Computed values

La₂PtAlSn₂ (#44), biaxially strained by +1.6% in the (001) plane
functional: rev-vdW-DF2
volume: 27.6 Å³ per atom

TiMoCoNi (#216)
functional: RPBE
theoretical bandgap: 0.00 eV

VZrS2Se2 (P-3m1)
functional: PBE+D3(BJ)
volume: 20.0 Å³ per atom

ScInN2 (P4/mmm), +3.38% shear strain between [100] and [001]
functional: DFT-r2SCAN
strain energy per atom: 6.091 meV atom⁻¹
τ: 4.766 GPa

LaYAl₂O₆ (#155), +2.4% uniaxial deformation along [11-20]
functional: DFT-PBEsol
remark: without LO-TO splitting
highest-frequency Γ mode without LO–TO splitting: 738 cm^-1

Ba2TiVS6 (P-3m1), +2% biaxial strain in the (0001) plane
functional: DFT-PBE
volume: 23.3 Å³ per atom

AgF (P63/mmc)
functional: DFT-PBEsol
volume: 17.5 Å³ per atom
experiment: AgF (Fm-3m): volume 14.89 Å³/atom (diffraction)

BaMg₂P₂ (#164)
functional: DFT-PBEsol
mass density: 3.362 g/cc
average nearest-neighbor distance ⟨d_NN⟩: 2.745 Å
cell length a: 4.341 Å
cell length c: 7.501 Å
mean Mg-site bond distance (CN = 4): 2.623 Å
experiment: a = 4.367 Å (powder, Guinier X-ray diffraction)

Pb₂TiSnO₆ (#107), +1.6% equibiaxial strain in (001), other strain components zero
functional: DFT-r2SCAN
average nearest-neighbor distance ⟨d_NN⟩: 2.097 Å
minimum first-shell coordination distance d_min of O: 1.881 Å
longest O–neighbour distance in the first coordination sphere: 2.085 Å

CdZnSc₄O₈ (#216)
functional: SevenNet-0 (machine-learned potential)
remark: without LO-TO splitting
highest-frequency Γ mode without LO–TO splitting: 628 cm^-1

Si₂CGe (#160), -1.5% uniaxial deformation along [0001]
functional: PET-OMat-S (machine-learned potential)
strain energy per atom: 1.996 meV atom⁻¹
σ (uniaxial, tension positive): -2.724 GPa

WMo₂ (#164)
functional: DFT-PBEsol
cell length a: 2.975 Å
cell length c: 12.44 Å
mass density: 13.10 g/cc
average nearest-neighbor distance ⟨d_NN⟩: 2.687 Å

CdZnS2 (P3m1), P3m1 order with 12% unlike pairs
functional: rSCAN
theoretical bandgap: 1.62 eV

PdNi₃ (#12), +0.8% uniaxial deformation along [001]
functional: DFT-PBE
density of states N(E) averaged over approximately E_F ± 0.2 eV: 1.671 states/eV per atom
spin polarization near E_F: -78.78 %
largest local spin magnetic moment μ_spin: 0.734 Bohr magnetons
strain energy per atom: 0.289 meV atom⁻¹
σ (uniaxial, tension positive): 1.008 GPa

ordered Hf₀.₅Zr₀.₅O₂ (#65), -1.6% uniaxial deformation along [001]
functional: DFT-PBEsol
frequency of the lowest Γ-point optical mode (negative values denote imaginary frequencies): 112.2 cm^-1
average ε_∞: 4.913
mean long-wavelength refractive index: 2.216

SrTiO3 (Amm2)
functional: CHGNet 0.3.0 (machine-learned potential)
volume: 12.4 Å³ per atom
experiment: SrTiO3 (Pm-3m): volume 11.85 Å³/atom (diffraction)